DFT results

Crystal & Space group & Theory & Energy of formation [eV/atom] & observed \\
\hline
PdSn2 & Pnnm & HSE06 & -0.42 & PdSn2 (I41/acd): formation enthalpy = -150 kJ/mol (at 300 K, by direct drop calorimetry) \\